Calculations on monoclinic Co2Pt2Ni3 (C2/m) with HSE03 (remark: doubtful: it relaxed to a cell whose proportions differ from the given one's by over 8%) yield a mean atomic volume of 13.0 Å³ per atom.

Calculations on cubic nickel germanide (F-43m) with RPA@r²SCAN yield a structural energy difference relative to the P213 form of 538.0 meV atom⁻¹.

With SG4, we obtain for hexagonal NiSn8 (P-62m) a near-Fermi-level density of states (DOS, window half-width ≈ 0.2 eV) of 0.436 states/eV per atom.

With MS1, we obtain for ScInGaAlSe6 (R3) a formation energy of -0.83 eV per atom.

Calculations on monoclinic Ba4Al2Ge2AsP (Pm) with r²SCAN yield a hole conductivity effective mass (directional harmonic mean) of 0.247 m_e and a median energy of optical transitions of 2.229 eV.

Calculations on trigonal Zr2Hf2PtSe10 (P3m1) (+1.5% uniaxial strain along [11-20]) with rev-vdW-DF2 yield a calculated band gap E_g of 0.00 eV.

With r²SCAN, we obtain for hematophanite-type Pb4Fe3O8Br (at 3 GPa) a unit cell dimension a of 3.903 Å, a unit-cell edge length c of 15.44 Å, a density of 8.502 g/cm3, an average nearest-neighbor distance ⟨d_NN⟩ of 2.174 Å and an average of the 22 shortest interatomic distances from the Br site of 3.674 Å. In the lab, Pb4Fe3O8Br (P4/mmm) at ambient pressure shows a = 3.914, c = 15.509 Å (10 K, neutron powder diffraction).

Calculations on HgZn4Te5 (R3m) (+2% uniaxial strain along [0001], other dimensions held) with r²SCAN yield a hole conductivity effective mass (directional harmonic mean) of 0.232 m_e, a strain energy per atom of 3.149 meV atom⁻¹ and a σ (uniaxial, tension positive) of 1.729 GPa.

Calculations on tetragonal TaFe2Al (P4/mmm) (on the lattice of VFe2Al) with HSE06 yield a softest optical mode frequency at q = 0 (negative if unstable) of 206.9 cm^-1.

Calculations on TaNbW6 (P4/mmm) (+2% biaxial strain in the (001) plane) with r²SCAN (remark: doubtful: the k-mesh, or the interpolation on it, may be too coarse) yield a near-Fermi-level density of states (DOS, window half-width ≈ 0.2 eV) of 0.361 states/eV per atom.

With LDA (VWN), we obtain for tetragonal WCoNi6 (P4/mmm) a near-Fermi-level density of states (DOS, window half-width ≈ 0.2 eV) of 1.331 states/eV per atom, a spin polarisation of the electronic states near the Fermi level of -68.34 % and a largest single-site spin moment (m_max) of 1.729 μB.

With SevenNet-l3i5 (machine-learned potential), we obtain for BaCu2Al (R-3m) a formation energy of -0.21 eV per atom.

Calculations on alpha-tantalum hemicarbide (-3% biaxial strain in the (10-10) plane) with PBEsol (remark: doubtful) yield a ⟨v_F⟩ of 3.995 10⁵ m/s.

Calculations on Cs2PdMgBr6 (I4/mmm) with PET-MAD-S 1.6 (machine-learned potential) yield a second-order elastic constant C44 of 8.60 GPa, a Poisson's ratio (Hill) of 0.237, a longitudinal wave speed c_L in a polycrystal of 2.738 km/s, a S-wave velocity of the polycrystalline material of 1.607 km/s and a θ_D^el of 166.7 K.

With rVV10, we obtain for trigonal VWS3Se (P3m1) (at 4 GPa) a net spin moment of 0.13 μB per atom.

Calculations on trigonal Nb2Co (P-3m1) (on the lattice of Nb2Ru) with r²SCAN yield a net spin moment of 0.47 μB per atom.